PBEsol run on WCu5PtNi (space group I4mm, tetragonal) finished: volume = 12.4 Å3/atom
r2SCAN run on YGa (space group Cmcm, orthorhombic) finished: volume = 23.9 Å3/atom [measured: volume = 23.79 Å³/atom (diffraction)]
r2SCAN+D4 run on CaMg2Zn9 (space group C2/m) finished: volume = 16.3 Å3/atom
SevenNet-l3i5+D3(BJ) (machine-learned potential) run on InSbS (space group Cm, monoclinic) finished: volume = 27.0 Å3/atom